ZnLaMg2P3 (P6_3/mmc) was studied in PET-OMAD-S+D3(BJ) (machine-learned potential), where its V/N equals 21.4 Å³/atom. Measurements on C8H6N2O2S4 (P-1) at ambient pressure find a volume of 12.81 Å³/atom (298 K, diffraction). C8H6N2O2S4 (P-1) (at 1.5 GPa) was studied in SevenNet-l3i5+D3(BJ) (machine-learned potential), where its V/N equals 11.1 Å³/atom.